Computed values

Ge2Mo3SiTi3 in P31m, trigonal, neutral vacancy on the Mo sublattice (V_Mo), 27-atom cell | r²SCAN+rVV10 | electronic DOS in a window of about ±0.4 eV centered on the Fermi energy 0.664 states/eV per atom
TiP2S6 in R3, sheet, 2 layers | HSEsol | theoretical smallest direct gap 2.302 eV
Sr2Pt3PdSi4 in P-4m2, neutral Sr-on-Pt antisite (4-fold site), 30-atom cell | optB88-vdW | electronic DOS in a window of about ±0.4 eV centered on the Fermi energy 0.439 states/eV per atom
CuIrZn6 in Pmm2, orthorhombic, neutral vacancy on the Cu sublattice (V_Cu), 32-atom cell, from the pure elements | HSE06 (remark: doubtful: it includes the strain energy of another functional's geometry) | E_form 0.6 eV
Mn13Si3 in Pm-3m, cubic | PBEsol | lattice constant a 5.534 Å
Au4SiGeO6 in P1 | PBEsol | V/N 15 Å³ per atom
MoNi2Si2 in P4/mbm, tetragonal, neutral antisite Ni on the Mo sublattice (Ni_Mo), 30-atom cell, from the pure elements | optB88-vdW (remark: doubtful: it includes the strain energy of another functional's geometry) | E_form 0.3 eV
L10 IrNb, Be-for-Ir substitution (Be_Ir), 1 in 16 | HSE06 | electronic DOS in a window of about ±0.4 eV centered on the Fermi energy 0.620 states/eV per atom
ordered GaP0.4Sb0.6 in R3m, rhombohedral, (11-20) slab, 6.2 Å film | r2SCAN | theoretical smallest direct gap 0.578 eV; vs experiment: GaP0.4Sb0.6 (alloy, zinc blende, F-43m): band gap 1.04 eV (film, 300 K, spectroscopic ellipsometry)
AgAlSc4Zn2 in R-3m, rhombohedral, neutral vacancy on the Al sublattice (V_Al), 32-atom cell | r2SCAN | electronic DOS in a window of about ±0.4 eV centered on the Fermi energy 0.780 states/eV per atom
AsGaInN in Cm, monoclinic, (010) slab, 3.7 Å film | HSE12s (remark: doubtful: this k-mesh is coarse for a metal) | ionization energy 5.7 eV
Al5AsInSb5 in P3m1, trigonal, Cd-for-Al substitution (Cd_Al) (site 1 of 5), 1 in 20 | r2SCAN (remark: doubtful) | total spin moment ms of the cell 0.357 μ_B | largest single-site spin moment (m_max) 0.048 μ_B
Mo4N3 in Imm2 | r2SCAN | electronic DOS in a window of about ±0.4 eV centered on the Fermi energy 0.427 states/eV per atom
Ta2CrB6 in P6/mmm, Al substituting for B (site 1 of 2), 1 in 24 | PBEsol+DMFT | largest local d moment surviving at long times in the paramagnet 1.538 μ_B | largest instantaneous d-shell magnetic moment 2.393 μ_B
Be2GeO7Pr2 in P-421m, tetragonal | r2SCAN (remark: not the ground state) | total magnetic moment per atom 0.3 μB per atom
Nb2Pt3S8Se2 in P-3m1, neutral S-on-Nb antisite, 45-atom cell, from the pure elements | rMS-RPBEl (remark: doubtful: it includes the strain energy of another functional's geometry) | E_form 4.1 eV